DFT results

Formula  Space group  Case  measured  Method  Remark  Cell volume per atom [Å³ per atom]
MoRhAg  Imm2  -  -  DFT (PBEsol)  -  14.9
SrRuIrS6  P312  -  -  hybrid DFT (HSE06)  -  19.0
K2TiRuO6  Amm2  -  -  DFT (r2SCAN)  -  14.3
RbMgAgTe2  I-4m2  +0.5% uniaxial deformation along [001]  -  DFT (PBEsol)  -  30.9
Sr2SnO3Se  Ama2  -  -  DFT (PBEsol)  -  20.2
MgMoAu2  P4/mmm  -  -  PET-OMAD-S (machine-learned potential)  -  16.2
TaVPd10  C2/m  -  -  DFT (PBEsol)  -  14.6
beta-TeO3  -  (10-10) plane strained biaxially by -1.6%  unstrained TeO3 (R-3c): volume 11.35 Å³/atom (diffraction)  DFT (LDA)  -  11.1
MgLaCu2  Fm-3m  (111) plane strained biaxially by +2.4%  -  DFT (r2SCAN)  -  20.7
RbPSe3  Immm  -  RbPSe3 (P3121): volume 29.22 Å³/atom (100 K, diffraction)  DFT (r2SCAN)  -  31.8
HfPbO4  I4_1md  -  -  hybrid DFT (HSE06)  -  13.1
YZn2Ga2  I4/mmm  -  -  r2SCAN+SOC  -  17.9
Ba2SeH2  P-3m1  -  -  hybrid DFT (HSE06)  -  27.2
chalcopyrite MgSnAs2  -  -  -  DFT (LDA)  -  26.8
CSi2  P2/m  -  -  DFT (r2SCAN)  -  12.9
Cd3Hg3S2Se4  P1  -  -  M06-SX  -  27.9
Ni2RhAl  P4/mmm  -  -  HISS  doubtful: it relaxed to a cell whose proportions differ from the given one's by over 8%  12.7
YFe2GeSi  I4mm  (001) plane strained biaxially by +1.5%  -  HISS  doubtful: the cell isn't fully relaxed  17.5
NbMoNi4Si6  Pm  -  -  MACE-MPA-0 (machine-learned potential)  doubtful: it relaxed to a cell whose proportions differ from the given one's by over 8%  13.9
K2NiF4-type Rb2MgF4  I4/mmm  +3% uniaxial strain along [100]  -  r2SCAN+D3(BJ)  -  16.1
Ba3MoO6  C2/m  (010) plane strained biaxially by -1%  -  DFT (r2SCAN)  -  16.7
AuAlSe2  Pccm  -  -  vdW-DF3-opt1  -  24.9
BaLi4As2  R-3m  -  -  AM05  -  20.5
NaTaSe2  P-6m2  -  -  PET-OMat-S+D3(BJ) (machine-learned potential)  -  19.7